| formula | space group | system | method | remark | result | experiment |
|---|---|---|---|---|---|---|
| C15 YIr<sub>2</sub> | - | - | LDA | - | N(E) within ~0.2 eV of E<sub>F</sub> 0.574 states/eV per atom | - |
| MgAl | Fd-3m | - | RPBE+SOC | - | N(E) within ~0.2 eV of E<sub>F</sub> 0.424 states/eV per atom; ⟨v<sub>F</sub>⟩ 9.827 10⁵ m/s | - |
| L12 Ni<sub>3</sub>Ge | - | - | PBE | doubtful | N(E) within ~0.2 eV of E<sub>F</sub> 0.499 states/eV per atom | - |
| rhombohedral ordered Hf<sub>0.5</sub>Zr<sub>0.5</sub>C | R-3m | - | LDA | - | N(E) within ~0.2 eV of E<sub>F</sub> 0.149 states/eV per atom | - |
| WMoN | R3m | - | LDA | - | N(E) within ~0.2 eV of E<sub>F</sub> 0.536 states/eV per atom; ⟨v<sub>F</sub>⟩ 4.178 10⁵ m/s | - |
| hexagonal molybdenum phosphide (MoP) | P-6m2 | uniaxial ε_[0001] = +1.6%, ε<sub>⊥</sub> = 0 | PBEsol | - | N(E) within ~0.2 eV of E<sub>F</sub> 0.384 states/eV per atom; ⟨v<sub>F</sub>⟩ 6.296 10⁵ m/s; unscreened plasma energy averaged over polarisation directions 5.522 eV; ω<sub>p</sub> (basal plane) 5.190 eV; c-axis Drude plasma frequency 6.131 eV; orientation-averaged ρλ product 11.11 10⁻¹⁶ Ω m² | - |
| cubic silver (Ag) | Fm-3m | +1.5% (001) biaxial strain | WC | - | N(E) within ~0.2 eV of E<sub>F</sub> 0.265 states/eV per atom; ⟨v<sub>F</sub>⟩ 14.10 10⁵ m/s; unscreened plasma energy averaged over polarisation directions 9.181 eV; ω<sub>p</sub> (basal plane) 9.190 eV; c-axis Drude plasma frequency 9.163 eV; orientation-averaged ρλ product 8.370 10⁻¹⁶ Ω m² | unstrained Ag (Fm-3m): plasma energy = 9.1 eV (Drude, interband term separate), plasma energy = 9.01 eV (Drude fit by eye to infrared optical constants) |
| trigonal Ni2 Ti3 | P-3m1 | - | PBE | - | N(E) within ~0.2 eV of E<sub>F</sub> 1.235 states/eV per atom; electron spin polarization in an energy window around E<sub>F</sub> 21.82 %; maximum spin magnetic moment on a single atom 0.693 μB | - |
| hexagonal Ag1 As1 Ba1 | P-6m2 | - | PBEsol | - | N(E) within ~0.2 eV of E<sub>F</sub> 0.116 states/eV per atom; ⟨v<sub>F</sub>⟩ 2.052 10⁵ m/s | - |
| rhombohedral C2 Mo1 Ti1 W1 | R3m | - | PBEsol | - | N(E) within ~0.2 eV of E<sub>F</sub> 0.678 states/eV per atom; unscreened plasma energy averaged over polarisation directions 3.923 eV; ω<sub>p</sub> (basal plane) 3.781 eV; c-axis Drude plasma frequency 4.192 eV; orientation-averaged ρλ product 9.710 10⁻¹⁶ Ω m²; ρλ figure of merit for basal-plane transport 10.63 10⁻¹⁶ Ω m² | - |
| B11 TiAu | - | - | rev-vdW-DF2 | - | N(E) within ~0.2 eV of E<sub>F</sub> 0.524 states/eV per atom; ⟨v<sub>F</sub>⟩ 3.976 10⁵ m/s | - |
| L12 Zr<sub>3</sub>Al | - | under an applied pressure of 2 GPa | LDA | - | N(E) within ~0.2 eV of E<sub>F</sub> 0.679 states/eV per atom; ⟨v<sub>F</sub>⟩ 3.703 10⁵ m/s | - |
| RuAl | P3m1 | - | optB86b-vdW | - | N(E) within ~0.2 eV of E<sub>F</sub> 0.607 states/eV per atom; ⟨v<sub>F</sub>⟩ 3.578 10⁵ m/s | - |
| HfWCN | P3m1 | - | LDA | - | N(E) within ~0.2 eV of E<sub>F</sub> 0.369 states/eV per atom; ⟨v<sub>F</sub>⟩ 3.630 10⁵ m/s | - |
| fcc aluminum | - | under an applied pressure of 12 GPa | r²SCAN | - | N(E) within ~0.2 eV of E<sub>F</sub> 0.313 states/eV per atom; ⟨v<sub>F</sub>⟩ 15.77 10⁵ m/s; unscreened plasma energy averaged over polarisation directions 12.47 eV; orientation-averaged ρλ product 5.501 10⁻¹⁶ Ω m² | Al (Fm-3m) at ambient pressure: plasma energy = 15 eV, product of resistivity and mean free path = 7.6 10⁻¹⁶ Ω m² (single crystal, by Fuchs' model, residual resistivity against thickness) |
| B2 ScAg | Pm-3m | under uniaxial strain of +3% in the [001] direction | r²SCAN | - | N(E) within ~0.2 eV of E<sub>F</sub> 0.724 states/eV per atom; ⟨v<sub>F</sub>⟩ 5.090 10⁵ m/s; unscreened plasma energy averaged over polarisation directions 5.327 eV; ω<sub>p</sub> (basal plane) 5.250 eV; c-axis Drude plasma frequency 5.478 eV; orientation-averaged ρλ product 10.06 10⁻¹⁶ Ω m² | - |